Computed values

Q: What does r²SCAN give for ScTiCN [P4/mmm, #123]?
A: The total magnetic moment per atom is 0.00 μB/atom.

Q: What does r2SCAN+rVV10 give for Ca2Sc2O5 [P-3m1, #164]?
A: The bulk modulus K is 121 GPa.

Q: What does r²SCAN give for NaY11Zr3TcO24 [P1, #1]?
A: The mass density is 5.04 g/cm³, the signed distance to the hull of all other phases (positive above) is 119 meV per atom and the cohesive energy (E_coh) is 6.99 eV per atom.

In the lab, InS (Pnnm) shows a volume of 23.29 Å³/atom (diffraction).
Q: What does r²SCAN give for InS [Pnnm, #58]?
A: The V/N is 24.8 Å³ per atom.